{"compound": "rock salt NiO", "experimental value": "optical gap = 3.8 eV (at an unstated temperature, by optical reflectance)", "method": "r²SCAN", "computed band gap [eV]": 2.4}
{"compound": "Cs2Ba3(P2O7)2", "space_group": "P212121, No. 19", "method": "RPBE", "computed band gap [eV]": 4.7}